First-principles data

Task: estimate the r²SCAN result for ScAuAl [P6̄2c].
Answer: net magnetic moment 0.00 μB/atom

Task: estimate the r2SCAN+rVV10 result for the (101̄4) surface plane of Ba₂AgO₂Cl [R3̄m].
Answer: surface energy 0.51 J/m2

Task: estimate the r2SCAN+rVV10 result for the (331) surface plane of LiRhAl₂ [Fm3̄m].
Answer: surface energy 1.65 J/m2

Task: estimate the r²SCAN result for w-AlN.
Answer: formation energy -1.64 eV/atom
Experiment gives it a formation enthalpy of -318.4 kJ/mol (wurtzite, 300 K).

Task: estimate the r²SCAN result for FeSi₃₁ [I4̄3m].
Answer: volume 20.0 Å³/atom

Task: estimate the r²SCAN result for ThMg₂Ge₂ [P4/mmm].
Answer: density 6.60 g/cm³, energy above competing phases 49 meV/atom, cohesive energy 3.95 eV/atom and states at Fermi level 0.32 per eV per atom

Q: What does r²SCAN give for the (411) surface plane of RuSi₃₁ [I4̄3m]?
A: The surface energy is 1.52 J/m2.

Q: What does r²SCAN give for the (110) surface plane of Zn₁₆S₁₅F [I4̄3m] (same facet, different termination)?
A: The surface energy is 0.50 J/m2.

Task: estimate the r²SCAN result for LiPtIn2 [Fm-3m].
Answer: net magnetic moment 0.00 μB/atom

Task: estimate the G0W0 from r2SCAN result for Zn₃Ta₂O₈ [C2/c].
Answer: least direct gap by G0W0 from r2SCAN 5.85 eV and excess of the least direct gap over the band gap by G0W0 from r2SCAN 0.05 eV
In the lab, Zn3Ta2O8 (C2/c) shows a band gap of 4.5 eV (powder, UV-Vis diffuse reflectance).

Task: estimate the r2SCAN+rVV10 result for the (001) surface plane of CaCo₂Si₂ [I4/mmm] (alternate slab termination, spin-restricted).
Answer: surface energy 1.64 J/m2

Task: estimate the r2SCAN+rVV10 result for the (0001) surface plane of Sr₂AgO₂Cl [R3̄m].
Answer: surface energy 0.70 J/m2

Task: estimate the r²SCAN result for the (110) surface plane of CuMg₂₆O₂₇ [I4/mmm] (same facet, different termination).
Answer: surface energy 1.08 J/m2

Task: estimate the r2SCAN+rVV10 result for Pa₃Al [I4/mmm].
Answer: density 13.33 g/cm³, energy above competing phases 35 meV/atom, cohesive energy 6.20 eV/atom and states at Fermi level 1.56 per eV per atom

Q: What does r2SCAN+rVV10 give for AlB2-type ZrB₂ [P6/mmm]?
A: The net magnetic moment is 0.00 μB/atom.

Q: What does r2SCAN+rVV10 give for W₂OsB₂ [Pnnm]?
A: The density is 17.35 g/cm³, the energy above competing phases is 36 meV/atom, the cohesive energy is 7.88 eV/atom and the states at Fermi level is 0.48 per eV per atom.

Task: estimate the r2SCAN+rVV10 result for the (101̄7) surface plane of Ba₂AuO₂I [R3̄m].
Answer: surface energy 0.50 J/m2

Q: What does r²SCAN give for Ca₁₅FeS₁₆ [I4/mmm]?
A: The density is 2.68 g/cm³, the energy above competing phases is 32 meV/atom and the cohesive energy is 4.91 eV/atom.

Task: estimate the r²SCAN result for the (211) surface plane of diamond cubic Si [Fd3̄m].
Answer: surface energy 1.66 J/m2
As measured, Si (Fd-3m) has a surface energy of 1.24 J/m² (single crystal, solid-vapour).

Q: What does r²SCAN give for TaCu₂₆ [Fm3̄m]?
A: The bulk modulus is 164 GPa.

Task: estimate the r2SCAN+rVV10 result for the (001) surface plane of ThCr2Si2-type SrCo₂Si₂ (non-spin-polarized).
Answer: work function 1.96 eV

Q: What does r2SCAN+rVV10 give for the (011̄1) surface plane of BaGaSiH [P3m1] (remark: may be polar)?
A: The surface energy is 0.96 J/m2.

Q: What does r²SCAN give for ScZrAu₂ [Pm]?
A: The density is 10.90 g/cm³, the energy above competing phases is 12 meV/atom, the cohesive energy is 4.86 eV/atom and the states at Fermi level is 0.64 per eV per atom.

Task: estimate the r2SCAN+rVV10 result for the (110) surface of Y2AsSe [P4/mmm].
Answer: work function 2.89 eV

Q: What does r2SCAN+rVV10 give for the (001) surface plane of BaIr₂Ge₂ [I4/mmm]?
A: The surface energy is 0.96 J/m2.

Task: estimate the r²SCAN result for Sc₂Au [Pnma].
Answer: formation energy -0.71 eV/atom

Task: estimate the r2SCAN+rVV10 result for the (211) surface plane of antiperovskite Ba₃SnO.
Answer: work function 2.16 eV

Task: estimate the r2SCAN+rVV10 result for the (101) surface plane of CuAl2-type Mo₂B.
Answer: surface energy 3.55 J/m2

Task: estimate the the study of a defect (r2SCAN, against HSE06's band edges, with one trapped carrier's self-interaction removed) result for the Tl_Cd defect in CdZn₃Se₄ [P4̄3m].
Answer: defect's formation energy in mid-gap, under the growth that favours it 0.35 eV

Task: estimate the r²SCAN result for AcMg₂Ga₂ [P4/mmm].
Answer: formation energy -0.45 eV/atom

Task: estimate the HSE06 result for Na7Lu8PdS16 [C2/m].
Answer: calculated band gap 2.24 eV

Q: What does r2SCAN+rVV10 give for the (100) surface of Ti3SnB [Pm-3m]?
A: The surface energy is 2.06 J/m2.